DFT results

When Tl<sub>2</sub>CaSi<sub>2</sub> (P4mm) ((110) plane strained biaxially by +1%, remaining dimensions unchanged) is calculated with DFT-PBE (remark: doubtful), the density of states within about 0.2 eV of the Fermi energy is 0.281 states/eV per atom.
We ran DFT-PBEsol on lanthanum hexaboride (Pm-3m) and found that its density of states within about 0.2 eV of the Fermi energy is 0.129 states/eV per atom.
When PbNi2O3 (Cmmm) (on the lattice of PbPd2O3) is calculated with DFT (r2SCAN), the density of states within about 0.2 eV of the Fermi energy is 0.507 states/eV per atom, the spin polarization P close to the Fermi level is -44.23 % and the maximum atom-resolved spin moment is 1.218 μ_B.
When Co<sub>6</sub>MoTa (P4/mmm) (biaxial ε<sub>∥</sub> = +3%, (001) plane) is calculated with DFT-PBE, the density of states within about 0.2 eV of the Fermi energy is 0.778 states/eV per atom, the spin polarization P close to the Fermi level is -30.26 %, the maximum atom-resolved spin moment is 0.664 μ_B, the strain energy per atom is 20.88 meV/atom and the mean in-plane stress (negative in compression) is 9.050 GPa.
Experimentally, CrN (Fm-3m) has an ordered moment of 2.4 μB (for Cr, in the orthorhombic phase below the Néel point, by neutron diffraction). We ran WC on cubic chromium nitride (remark: not the ground state) and found that its density of states within about 0.2 eV of the Fermi energy is 1.199 states/eV per atom, its spin polarization P close to the Fermi level is 58.85 % and its maximum atom-resolved spin moment is 1.831 μ_B.
We ran DFT (LDA) on TiPtTe4 (P2/m) and found that its density of states within about 0.2 eV of the Fermi energy is 0.626 states/eV per atom.
When SnAu<sub>5</sub> (R32) (biaxial ε<sub>∥</sub> = -1.5%, (0001) plane) is calculated with DFT-PBEsol, the density of states within about 0.2 eV of the Fermi energy is 0.234 states/eV per atom.
We ran AM05 on AlNb (P-6m2) and found that its density of states within about 0.2 eV of the Fermi energy is 0.677 states/eV per atom and its mean Fermi velocity ⟨v<sub>F</sub>⟩ is 4.855 10⁵ m/s.
We ran PBE+D3(BJ) on ZrHfCl<sub>6</sub> (P312) (at p = 3 GPa) and found that its density of states within about 0.2 eV of the Fermi energy is 0.740 states/eV per atom.
When Ta3As5 (Pmmm) is calculated with DFT (LDA), the density of states within about 0.2 eV of the Fermi energy is 0.543 states/eV per atom.
We ran DFT-PBE on Al<sub>2</sub>Ga (I4/mmm) (remark: doubtful: the k-mesh, or the interpolation on it, may be too coarse) and found that its density of states within about 0.2 eV of the Fermi energy is 0.348 states/eV per atom and its mean Fermi velocity ⟨v<sub>F</sub>⟩ is 13.27 10⁵ m/s.
We ran DFT-PBE on TiZrHf<sub>2</sub>N<sub>4</sub> (Cm) ((001) plane strained biaxially by +1.6%, remaining dimensions unchanged) and found that its density of states within about 0.2 eV of the Fermi energy is 0.404 states/eV per atom, its strain energy per atom is 10.32 meV/atom and its mean in-plane stress (negative in compression) is 9.310 GPa.
We ran DFT (r2SCAN) on rock-salt tantalum carbide and found that its density of states within about 0.2 eV of the Fermi energy is 0.302 states/eV per atom and its mean Fermi velocity ⟨v<sub>F</sub>⟩ is 10.00 10⁵ m/s.
When FeB-type titanium monosilicide (Pnma) (biaxial ε<sub>∥</sub> = +2.25%, (001) plane) is calculated with DFT-PBE, the density of states within about 0.2 eV of the Fermi energy is 0.323 states/eV per atom, the strain energy per atom is 12.68 meV/atom and the mean in-plane stress (negative in compression) is 6.384 GPa.
We ran BLYP on PbBi<sub>2</sub>Y (P4/mmm) (remark: doubtful: it relaxed to a cell whose proportions differ from the given one's by over 8%) and found that its density of states within about 0.2 eV of the Fermi energy is 0.633 states/eV per atom and its mean Fermi velocity ⟨v<sub>F</sub>⟩ is 5.963 10⁵ m/s.
We ran DFT-PBEsol on MoWN<sub>2</sub> (P6<sub>3</sub>/mmc) ((0001) plane strained biaxially by +3%, remaining dimensions unchanged) and found that its density of states within about 0.2 eV of the Fermi energy is 0.386 states/eV per atom, its strain energy per atom is 46.12 meV/atom and its mean in-plane stress (negative in compression) is 23.38 GPa.
When a sheet of TaWSe4 is calculated with PW91, the density of states within about 0.2 eV of the Fermi energy is 0.513 states/eV per atom.
We ran LDA (VWN) on ReSSe (P6<sub>3</sub>mc) and found that its density of states within about 0.2 eV of the Fermi energy is 0.719 states/eV per atom.
When Ag<sub>2</sub>Au<sub>2</sub>NaP<sub>4</sub> (P-3m1) (using the NaAu<sub>2</sub>Cu<sub>2</sub>P<sub>4</sub> cell parameters) is calculated with DFT-PBEsol (remark: doubtful), the density of states within about 0.2 eV of the Fermi energy is 0.432 states/eV per atom.
We ran DFT-PBE on NbTa<sub>4</sub>C<sub>5</sub> (R-3m) and found that its density of states within about 0.2 eV of the Fermi energy is 0.341 states/eV per atom.
We ran DFT-PBE on NiCoB (Fmmm) and found that its density of states within about 0.2 eV of the Fermi energy is 0.856 states/eV per atom, its spin polarization P close to the Fermi level is -25.97 % and its maximum atom-resolved spin moment is 0.747 μ_B.
We ran DFT-PBEsol on gamma-molybdenum monocarbide and found that its density of states within about 0.2 eV of the Fermi energy is 0.217 states/eV per atom and its mean Fermi velocity ⟨v<sub>F</sub>⟩ is 5.554 10⁵ m/s.
When Nb<sub>2</sub>Ta<sub>2</sub>C<sub>2</sub>TeS (Pmm2) (uniaxially strained by +3% along [010]) is calculated with DFT-PBEsol, the density of states within about 0.2 eV of the Fermi energy is 0.283 states/eV per atom.
When Cu2NI (I-4m2) is calculated with r2SCAN+D3(BJ), the density of states within about 0.2 eV of the Fermi energy is 0.625 states/eV per atom and the mean Fermi velocity ⟨v<sub>F</sub>⟩ is 3.506 10⁵ m/s.